CsLi₂RhCl₆ (R3̄)
functional: MACE-MPA-0 (machine-learned potential)
lowest optical phonon at the zone centre (negative if imaginary): 42.15 cm⁻¹

ordered In₀.₂₅Ga₀.₂₅Al₀.₅Sb (P4̄m2), under 2 GPa pressure
functional: r2SCAN meta-GGA
remark: doubtful: the pseudopotential, basis or grid may have caused an error
lowest optical phonon at the zone centre (negative if imaginary): 42.26 cm⁻¹

AgTlSe₂ (R3̄m), +2.4% equibiaxial strain in (112̄0), other strain components zero
functional: DFT (PBEsol)
lowest optical phonon at the zone centre (negative if imaginary): 45.59 cm⁻¹

Sn₃NO₄F₃ (R3), under 2.5 GPa pressure
functional: DFT (PBEsol)
lowest optical phonon at the zone centre (negative if imaginary): 44.94 cm⁻¹

Li₂TiI₆ (R3̄), constrained to the Li₂HfI₆ lattice
functional: rVV10
lowest optical phonon at the zone centre (negative if imaginary): 45.04 cm⁻¹

ordered W₀.₅Mo₀.₅Pt₂ (P4/mmm), +0.8% uniaxial strain parallel to [001]
functional: HSE06 hybrid DFT
lowest optical phonon at the zone centre (negative if imaginary): 46.15 cm⁻¹

BeMgGeTe4 (I-4)
functional: r2SCAN meta-GGA
lowest optical phonon at the zone centre (negative if imaginary): 58.69 cm⁻¹

ZrCo₂P₂ (P3̄m1)
functional: DFT (PBEsol)
lowest optical phonon at the zone centre (negative if imaginary): 174.4 cm⁻¹
resistivity from phonons at 300 K (in the basal plane): 37.93 μΩ cm
resistivity from phonons at 300 K (along c): 30.36 μΩ cm
electron-phonon coupling constant λ: 0.533
electrons' mean free path at 300 K: 3.279 nm

Mn₃Pt₂ (P4/mmm), +1% uniaxial strain parallel to [100]
functional: PET-OMat-S (machine-learned potential)
remark: not the ground state
lowest optical phonon at the zone centre (negative if imaginary): 43.38 cm⁻¹

KB₂SbO₆ (R3̄)
functional: DFT (PBEsol)
lowest optical phonon at the zone centre (negative if imaginary): 114.6 cm⁻¹
mean electronic relative permittivity: 2.979
long-wavelength refractive index (mean over directions): 1.726
birefringence (extraordinary less ordinary index): -0.230

LaCu₂BiO₂Se₂ (P4mm)
functional: HSE06 hybrid DFT
lowest optical phonon at the zone centre (negative if imaginary): 39.80 cm⁻¹

LuSc2S3 (P-3m1)
functional: DFT (PBEsol)
lowest optical phonon at the zone centre (negative if imaginary): 114.4 cm⁻¹
resistivity from phonons at 300 K (in the basal plane): 26.29 μΩ cm
resistivity from phonons at 300 K (along c): 26.82 μΩ cm
electron-phonon coupling constant λ: 0.719
electrons' mean free path at 300 K: 3.632 nm

chalcopyrite copper gallium diselenide, under biaxial strain of +2.25% in the (110) plane
functional: DFT-LDA
lowest optical phonon at the zone centre (negative if imaginary): 70.59 cm⁻¹

chalcostibite copper antimony disulfide
functional: r2SCAN meta-GGA
lowest optical phonon at the zone centre (negative if imaginary): 35.21 cm⁻¹
mean lattice thermal conductivity at 300 K: 3.156 W/(m K)
mean lattice thermal conductivity at 300 K with a single isotope of each element: 3.165 W/(m K)
measured: thermal conductivity = 1.5 W/(m K) (300 K)

SbTe₅ (P2/m), +3% equibiaxial strain in (001), other strain components zero
functional: PET-OMAD-S (machine-learned potential)
lowest optical phonon at the zone centre (negative if imaginary): -27.06 cm⁻¹

M-type LuTaO4 (C2/c), -2.4% biaxial strain in the (001) plane
functional: r2SCAN meta-GGA
lowest optical phonon at the zone centre (negative if imaginary): 115.1 cm⁻¹
mean electronic relative permittivity: 4.478
long-wavelength refractive index (mean over directions): 2.116
measured: unstrained LuTaO4 (M'-type fergusonite, P2/a, P2/c): electronic permittivity = 4.18 (ceramic, 300 K, infrared reflectivity fit)

SrMg₂Sn₂ (I4/mmm)
functional: HISS
lowest optical phonon at the zone centre (negative if imaginary): 19.30 cm⁻¹

Cd3PBrI2 (Pm), +1.5% uniaxial strain along [010]
functional: r2SCAN meta-GGA
lowest optical phonon at the zone centre (negative if imaginary): 23.55 cm⁻¹
mean electronic relative permittivity: 4.837
long-wavelength refractive index (mean over directions): 2.199

NiGeO₃ (R3̄)
functional: DFT (PBEsol)
lowest optical phonon at the zone centre (negative if imaginary): 172.2 cm⁻¹

Bi₂VSbO₈ (I4̄), under 10 GPa pressure
functional: r2SCAN meta-GGA
lowest optical phonon at the zone centre (negative if imaginary): 64.75 cm⁻¹
mean electronic relative permittivity: 6.075
long-wavelength refractive index (mean over directions): 2.465
birefringence (extraordinary less ordinary index): -0.097

In3GaAlSb5 (Imm2)
functional: DFT (PBEsol)
lowest optical phonon at the zone centre (negative if imaginary): 33.78 cm⁻¹
mean lattice thermal conductivity at 300 K: 8.737 W/(m K)
mean lattice thermal conductivity at 300 K with a single isotope of each element: 8.790 W/(m K)

ordered Sn₀.₂₅Ge₀.₇₅S (Pm), constrained to the SnGe₃Se₄ lattice
functional: r²SCAN+rVV10
lowest optical phonon at the zone centre (negative if imaginary): 36.49 cm⁻¹

Sr₂BiSbO₆ (R3̄), under 2 GPa pressure
functional: r2SCAN meta-GGA
lowest optical phonon at the zone centre (negative if imaginary): 67.54 cm⁻¹
mean electronic relative permittivity: 4.581
long-wavelength refractive index (mean over directions): 2.140
birefringence (extraordinary less ordinary index): -0.083

K2NiF4-type dicalcium silicate (I4/mmm), ε = +2.4% along [110], all other strain components zero
functional: r²SCAN+D4
lowest optical phonon at the zone centre (negative if imaginary): 181.7 cm⁻¹
mean electronic relative permittivity: 3.497
long-wavelength refractive index (mean over directions): 1.870
measured: unstrained Ca2SiO4 (β (larnite), P21/c): refractive index = 1.715 (at 589 nm)

Ta₃Ru₄Cu (Pmmm), +4.5% uniaxial strain parallel to [001]
functional: HSE06 hybrid DFT
lowest optical phonon at the zone centre (negative if imaginary): 83.69 cm⁻¹

Pd₃GeSi₂ (P4/mmm)
functional: DFT (PBEsol)
lowest optical phonon at the zone centre (negative if imaginary): 35.91 cm⁻¹

GeTe (germanium telluride) (I4/m)
functional: r²SCAN+rVV10
lowest optical phonon at the zone centre (negative if imaginary): 29.66 cm⁻¹

Mg₂CdN₂ (C2/m), constrained to the Mg₂ZnN₂ lattice
functional: r2SCAN meta-GGA
lowest optical phonon at the zone centre (negative if imaginary): 56.36 cm⁻¹

ordered Sr₀.₅Ca₀.₅N₂ (C2), -1% uniaxial strain parallel to [010]
functional: r2SCAN meta-GGA
lowest optical phonon at the zone centre (negative if imaginary): 142.1 cm⁻¹

Ga₃Al₂P₃N₂ (R3m)
functional: r2SCAN meta-GGA
lowest optical phonon at the zone centre (negative if imaginary): 63.67 cm⁻¹

WPt (Pmma)
functional: DFT (PBEsol)
lowest optical phonon at the zone centre (negative if imaginary): 90.76 cm⁻¹
electron-phonon coupling constant λ: 0.374
electrons' mean free path at 300 K: 6.379 nm

RuCuO₃ (Pmmm)
functional: DFT (PBEsol)
lowest optical phonon at the zone centre (negative if imaginary): 96.79 cm⁻¹